{"formula": "MgHg4S4Se", "sg": "R3m", "case": "(0001) biaxial strain, ε = -0.8%", "xc": "DFT-PBEsol", "cell volume per atom [Å3/atom]": 25.3}
{"formula": "In6PSb5", "sg": "C222", "xc": "DFT (LDA)", "cell volume per atom [Å3/atom]": 32.1}
{"formula": "SnGe12Si3", "sg": "P3m1", "case": "(0001) biaxial strain, ε = +1.5%", "xc": "HISS", "cell volume per atom [Å3/atom]": 23.2}
{"formula": "zinc telluride (ZnTe)", "sg": "F-43m", "experiment": "volume 28.22 Å³/atom (diffraction)", "xc": "TPSS", "cell volume per atom [Å3/atom]": 28.6}
{"formula": "IrRh2Pt", "sg": "I4/mmm", "xc": "AM05", "cell volume per atom [Å3/atom]": 13.9}
{"formula": "LaScZn2", "sg": "Fm-3m", "xc": "DFT (r2SCAN)", "cell volume per atom [Å3/atom]": 22.8}
{"formula": "GeSi2", "sg": "P-3m1", "case": "(0001) biaxial strain, ε = -1.5%", "xc": "GFN1-xTB (tight binding)", "cell volume per atom [Å3/atom]": 22.3}
{"formula": "LiCu2Si", "sg": "Fm-3m", "experiment": "volume 12.04 Å³/atom (diffraction)", "xc": "AM05", "cell volume per atom [Å3/atom]": 11.5}
{"formula": "rock-salt scandium phosphide", "experiment": "volume 18.74 Å³/atom (diffraction)", "xc": "hybrid DFT (HSE06)", "cell volume per atom [Å3/atom]": 18.7}
{"formula": "Zr3S2Se4", "sg": "P-3m1", "case": "(0001) biaxial strain, ε = +2%", "xc": "PET-MAD-S 1.6+D3(BJ) (machine-learned potential)", "cell volume per atom [Å3/atom]": 25.2}
{"formula": "1T-palladium diselenide", "experiment": "PdSe2 (Pbca): volume 21.20 Å³/atom (diffraction)", "xc": "hybrid DFT (HSE06)", "cell volume per atom [Å3/atom]": 20.3}
{"formula": "K2AcLaSe4", "sg": "P2/m", "xc": "DFT-PBEsol", "cell volume per atom [Å3/atom]": 32.4}
{"formula": "LaPdP", "sg": "F-43m", "xc": "AM05", "cell volume per atom [Å3/atom]": 22.2}
{"formula": "Ba2Ca4HfO8", "sg": "I4/mmm", "xc": "DFT-PBEsol", "cell volume per atom [Å3/atom]": 16.6}
{"formula": "Ca2MgTe3", "sg": "Cc", "xc": "vdW-DF-cx", "cell volume per atom [Å3/atom]": 40.3}
{"formula": "BeAg2SnTe3Se", "sg": "P1", "xc": "r²SCAN+D3(BJ)", "cell volume per atom [Å3/atom]": 28.3}
{"formula": "Al4PAs3", "sg": "R3m", "case": "pressurized to 6 GPa", "xc": "DFT-PBEsol", "cell volume per atom [Å3/atom]": 20.8}
{"formula": "magnesium metasilicate (MgSiO3)", "sg": "C2/m", "experiment": "MgSiO3 (Pbca): volume 10.42 Å³/atom (diffraction)", "xc": "rigid-ion Morse (force field)", "cell volume per atom [Å3/atom]": 10.2}
{"formula": "L12 Pd3Sn", "experiment": "volume 15.71 Å³/atom (diffraction)", "xc": "DFT (r2SCAN)", "cell volume per atom [Å3/atom]": 16.0}
{"formula": "Pt5Au", "sg": "P4/mmm", "xc": "DFT-PBEsol", "cell volume per atom [Å3/atom]": 15.4}
{"formula": "In2GaSe3", "sg": "C2/m", "xc": "HSE06+D3(BJ)", "cell volume per atom [Å3/atom]": 26.3}
{"formula": "Be2CdSe3", "sg": "Cc", "xc": "DFT (r2SCAN)", "cell volume per atom [Å3/atom]": 20.5}
{"formula": "Cd2Zn3Se5", "sg": "I-4m2", "xc": "PET-OMat-S (machine-learned potential)", "cell volume per atom [Å3/atom]": 26.0}
{"formula": "Y3RuAl3Si2", "sg": "P-62m", "xc": "DFT-PBEsol", "cell volume per atom [Å3/atom]": 18.9}